First-principles data

Crystal, Space group, Case, Functional, Remark, Volume per atom [A^3/atom], lab value
Mn2Fe5Pd, #44, -, SevenNet-0 (machine-learned potential), not the ground state, 12, -
Cr3WTi2C6, C2/m, -, PBEsol, -, 9, -
MoCo3Si4, #146, -, r2SCAN, -, 12, -
Ga2AlBP3Sb, P3m1, +1.5% biaxial strain in the (0001) plane, PET-MAD-S 1.6 (machine-learned potential), -, 20, -
YCo2In, #194, -, r2SCAN, -, 18, -
VSn, #198, -, LDA, -, 17, -
Lu2ScAlO6, #12, [010] axis strained uniaxially by +1.5%, r2SCAN, -, 11, -
Ti2Co2Al, #71, -, vdW-DF3-opt1, -, 13, -
VHfCN, #160, -, PET-OMat-S (machine-learned potential), -, 11, -
fluorite-type NiSi2, -, -, SevenNet-0 (machine-learned potential), -, 13, volume = 13.17 Å³/atom (diffraction)
GaSc3N4, #44, -, revTPSS, -, 13, -
W2Si, P-31m, -, r2SCAN, -, 18, -
Ta3NbW2Co2, Pmm2, -, r2SCAN, "doubtful: a missing or small moment may come from starting with too little spin, or none", 16, -
Sc2Zr3Co2, #12, at p = 4.5 GPa, PBEsol, -, 18, -
C13H16Ru, #2, at p = 4 GPa, optB88-vdW, -, 7, "C13H16Ru (P-1) at ambient pressure: volume = 8.54 Å³/atom (100 K, diffraction)"
PtMoO4, #18, -, r2SCAN, -, 11, -
AlSb, #63, -, PBEsol, -, 23, AlSb (F-43m): volume = 28.86 Å³/atom (diffraction)
H4MnO2F2, #12, -, rev-vdW-DF2, -, 9, -
delafossite LaCuO2, -, -, r2SCAN, -, 18, volume = 18.10 Å³/atom (diffraction)
Sc3Rh2Pt, #123, ε_biax = -3% in the (001) plane, HISS, -, 17, -
PbGe4SiN8, I-4, +0.8% uniaxial strain along [001], r2SCAN, -, 12, -
L21 MnCo2Si, -, ε_biax = -1.6% in the (001) plane, PET-OMat-S (machine-learned potential), -, 11, unstrained MnCo2Si (Fm-3m): volume = 11.09 Å³/atom (diffraction)
C8H20AsLiO4, #15, at p = 3 GPa, SevenNet-l3i5+D3(BJ) (machine-learned potential), -, 7, -
Ba4Sn3Ge9, Cm, +0.8% uniaxial strain along [001], r2SCAN, -, 27, -
Zr2TiPtSe8, #10, at p = 2 GPa, rev-vdW-DF2, -, 22, -
Pb2Zn2S3Te, #38, -, PET-MAD-S 1.6 (machine-learned potential), -, 28, -
Hf4MoN4, #87, -, HSE06, -, 12, -
Pb4Zn4S7Se, P3m1, -, MACE-MPA-0 (machine-learned potential), -, 28, -
Cu4TiPbS4Se2, #8, -, PET-MAD-S 1.6 (machine-learned potential), -, 21, -
C14H10Br4FeS9, #2, at p = 4 GPa, PET-OMat-S+D3(BJ) (machine-learned potential), -, 13, "C14H10Br4FeS9 (P-1) at ambient pressure: volume = 16.32 Å³/atom (296 K, diffraction)"
LaCoIr, #74, at p = 20 GPa, PBEsol, -, 15, -
bcc Ag, -, -, r2SCAN+D3(BJ), -, 17, Ag (Fm-3m): volume = 17.06 Å³/atom (diffraction)